First-principles data

compound & symmetry & functional & result & experiment \\
\hline
Mg2Ir2AgZn5 & P4/mbm & r²SCAN & volume per atom 16.1 Å³ per atom & - \\
V$_{2}$O$_{3}$ & P1 & r²SCAN+U & maximum integrated spin magnetization within an atomic sphere 1.53 Bohr magnetons & V2O3 (C2/c): ordered moment = 1.2 μB (for V, neutron diffraction) \\